First-principles data

ZrW2O8 [P213] | PBEsol | calculated least direct gap: 3.72 eV [experiment: optical gap 4.0 eV (at an unstated temperature)]
chlorargyrite (silver(I) chloride) | MS2 | calculated least direct gap: 3.31 eV [experiment: smallest direct gap 5.1 eV (roughly, at an unstated temperature, from the absorption edge)]
defect chalcopyrite zinc gallium sulfide | rVV10 | calculated least direct gap: 2.02 eV
silver tungsten oxide [Pnn2, #34] | RPBE | calculated least direct gap: 1.84 eV [experiment: optical gap 3.22 eV (at an unstated temperature, on a commercial sample)]